DFT results

InGa3As3Sb (space group Cm) was studied in PBEsol, where its volume equals 25.6 Å³/atom.
Within PBE, TiNb2MoN4 (space group P3m1, No. 156) (+1% biaxial strain in the (11-20) plane) is found to have a density of states within about 0.2 eV of the Fermi level of 0.387 states/eV per atom, an energy relative to the unstrained cell of 4.023 meV/atom and a mean in-plane stress, positive in tension of 6.328 GPa.
Within AM05, TiS2 (space group P-3m1, No. 164) (+2.4% uniaxial strain along [1-100], other dimensions held) is found to have a mean Fermi velocity of 3.141 10⁵ m/s.
MnCoNi6 (space group Pmm2) (-1% uniaxial strain along [010]) was studied in PBEsol, where its volume equals 10.6 Å³/atom.
RbAgF3 (space group Pm-3m, No. 221) (started as Cmmm) was studied in LDA, where its bulk modulus equals 82 GPa.
Within PBEsol, CoSbS (space group P213, No. 198) (-2.4% biaxial strain in the (001) plane) is found to have a mean electron mass of 4.53 m_e.
Within MACE-MPA-0+D3(BJ) (machine-learned potential), cristobalite-type BPO4 (+2.25% biaxial strain in the (001) plane, other dimensions held) is found to have a lowest optical phonon at the zone centre (negative if imaginary) of 207.4 cm⁻¹.
Ni2AlGe (space group Fm-3m, No. 225) was studied in PW91, where its density of states within about 0.2 eV of the Fermi level equals 0.342 states/eV per atom and its mean Fermi velocity equals 7.146 10⁵ m/s.
W6ZnSiS6 (space group P-6, No. 174) was studied in PBE, where its energy of formation equals -0.12 eV/atom.
Ru2CoSn (space group Fm-3m, No. 225) was studied in MACE-MPA-0 (machine-learned potential), where its shear modulus (Hill average) equals 74.39 GPa, its Young's modulus (Hill average) equals 198.5 GPa, its elastic constant C11 equals 251.9 GPa, its elastic constant C12 equals 172.9 GPa, its elastic constant C44 equals 113.5 GPa and its Poisson's ratio (Hill average) equals 0.334.
Within PBE+D3(BJ), a two-dimensional (2D) nanosheet of ordered In0.5Ga0.5Se (remark: doubtful) is found to have an ionization energy of 6.05 eV.
PtPdGeSi (space group P21/m, No. 11) was studied in PBE, where its shortest distance from Ge to its first shell of neighbours equals 2.549 Å and its longest distance from Ge to its first shell of neighbours equals 2.965 Å.
Within PBEsol, Nb2MnFe (space group P4/mmm, No. 123) (on the lattice of V2MnFe) is found to have a net moment of 0.11 μB/atom.
HfSnO4 (space group P-4m2) was studied in LDA, where its calculated smallest direct gap equals 1.971 eV.
Within PET-OMAD-S (machine-learned potential), ordered CdSe0.5Te0.5 (space group R-3m, No. 166) is found to have a volume of 24.6 Å³/atom.
As measured, Ru2Hg2O7 (Fd-3m) has a volume of 12.06 Å³/atom (293 K, diffraction). Within MACE-MPA-0 (machine-learned potential), pyrochlore Ru2Hg2O7 is found to have a volume of 12.7 Å³/atom.
ordered Rb0.5K0.5NbO3 (space group P4/mmm, No. 123) (-0.8% uniaxial strain along [001]) was studied in PBEsol, where its mean electron mass equals 0.38 m_e.
Within optB86b-vdW, MgSO (space group R3m, No. 160) (+0.8% biaxial strain in the (0001) plane) is found to have a calculated band gap of 0.00 eV.
Within SevenNet-0 (machine-learned potential), Pb2CaMoO6 (space group Fm-3m, No. 225) (remark: without LO-TO splitting) is found to have a top optical phonon of 792 cm-1.
Experiment gives NdSb (Fm-3m) a saturation moment per atom of 1.405 μB (single crystal, in a saturating field, 1.8 K, high-field magnetization). NdSb (space group I4/mmm, No. 139) was studied in PBEsol, where its net moment equals 0.00 μB/atom.
Within SCAN, Zn4HfSnO8 (space group P2/m, No. 10) (remark: doubtful: it includes the strain energy of another functional's geometry) is found to have an energy of formation of -2.14 eV/atom.
ScAlO3 (space group R32, No. 155) (R32 order with 88% unlike pairs) was studied in PBE (remark: doubtful: it includes the strain energy of another functional's geometry), where its energy of formation equals -3.18 eV/atom.
A two-dimensional (2D) nanosheet of TaIrTe4 was studied in LDA, where its work function equals 4.76 eV.
Within LDA, RuNiGeSi (space group Pmn21) is found to have a density of 8.297 g/cm³, a mean distance to the nearest neighbour of 2.357 Å, a lattice constant a of 3.059 Å, a lattice constant b of 5.500 Å, a lattice constant c of 6.196 Å and a mean distance from the Ru site to its 10 nearest neighbours of 2.594 Å.
TiSi2O6 (space group C2, No. 5) was studied in PBE, where its volume equals 15.3 Å³/atom.
ordered Ba0.5Ca0.5O (space group R-3m, No. 166) was studied in PBEsol (remark: without LO-TO splitting), where its top optical phonon equals 538 cm-1.
PbSi3CGe3 (space group R3m, No. 160) (at 6 GPa) was studied in r²SCAN, where its change in volume equals -5.965 %.
Within GLLB-SC, CdF2 (space group Pbcn, No. 60) (remark: doubtful) is found to have a hole mass (harmonic mean over directions) of 3.253 m_e.
ordered In0.5Al0.5Sb (space group R3m, No. 160) (at 8 GPa) was studied in PBEsol, where its volume equals 28.0 Å³/atom.
A two-dimensional (2D) nanosheet of InAsS4 was studied in PBE, where its work function equals 6.15 eV.
In the lab, WP (Pnma) shows a volume of 14.39 Å³/atom (diffraction). MnP-type WP (space group Pnma, No. 62) was studied in PBE, where its volume equals 14.7 Å³/atom.
Within PBE, Co3NiFe4 (space group Im-3m, No. 229) is found to have a net moment of 2.12 μB/atom.